First-principles data

compound	space group	system	theory	remark	result	measured
La2NF2Br	No. 187	-	DFT-LDA	-	density 5.709 g/cm^3; average nearest-neighbor distance 2.493 Å; unit-cell edge length a 4.128 Å; c-axis lattice parameter 16.16 Å; average distance from the La site to its first coordination shell 2.408 Å	-
B3 zinc(II) oxide	-	+1.5% equibiaxial strain in (111)	GW (G0W0@PBE)	-	calculated energy gap 1.57 eV	unstrained ZnO (zinc blende, F-43m): band gap 3.27 eV
NbWReS6	-	freestanding sheet, +2.4% equibiaxial in-plane strain	DFT-LDA	-	calculated energy gap 0.72 eV	-
WRuC	No. 160	-	PET-MAD-S 1.6 (machine-learned potential)	-	V/N 11.6 A^3/atom	-
spinel magnesium gallate	No. 227	under biaxial strain of +2% in the (001) plane, other dimensions fixed	GFN1-xTB (tight binding)	-	strain energy per atom 5.726 meV per atom; direction-averaged in-plane stress σip (positive for tension) 3.965 GPa	-
ordered In0.5Ga0.5N	No. 156	3 GPa	GGA-PBEsol	without LO-TO splitting	highest phonon wavenumber at q = 0 (without LO–TO splitting) 663 cm^-1	-
Ru2PtNi	No. 99	+2.4% equibiaxial strain in (001)	MACE-MPA-0 (machine-learned potential)	-	strain energy per atom 16.02 meV per atom; direction-averaged in-plane stress σip (positive for tension) 7.245 GPa	-
GdZnPO	No. 166	-	GGA-PBEsol	-	unit-cell edge length a 3.881 Å; c-axis lattice parameter 30.18 Å; density 6.823 g/cm^3; average nearest-neighbor distance 2.320 Å	a = 3.918, c = 30.531 Å (single crystal, 300 K, single-crystal X-ray diffraction)